Calculated properties

- wurtzite ZnS in P63mc, -1.6% biaxial strain in the (0001) plane: GGA-PBE cell volume per atom 20 A^3/atom [measured: unstrained ZnS (P63mc): volume 19.81 Å³/atom (diffraction)]